Computed values

orthorhombic Ga3TiSi2 (Imm2) by DFT (r2SCAN) -> density 5.10 g/cm³, energy above competing phases 35 meV/atom, cohesive energy 4.00 eV/atom, states at Fermi level 0.24 per eV per atom
orthorhombic Al2Co3FeMoHf (Pmm2) by DFT-PBEsol -> formation energy -0.38 eV per atom
orthorhombic Co2Bi2O5 (Pnc2) by r²SCAN+U+rVV10 -> volume 13.4 Å³ per atom
orthorhombic Rh2Nb2B3 (Pnma) by DFT (r2SCAN) -> formation energy -0.55 eV per atom
orthorhombic Si3N4 (Pnma) by DFT (r2SCAN) -> volume 8.5 Å³ per atom; vs measured: Si3N4 (P63/m): volume 10.39 Å³/atom (200 K, diffraction)
triclinic Ag2S2O5 (P1) by r²SCAN+rVV10 -> volume 14.0 Å³ per atom
tetragonal SrSe2 (I4/mcm) by DFT (r2SCAN) -> calculated band gap 0.98 eV
orthorhombic ZnHfErSi2 (Pmmn) by DFT (r2SCAN) (remark: 4f moments left out) -> magnetic moment 0.00 μB per atom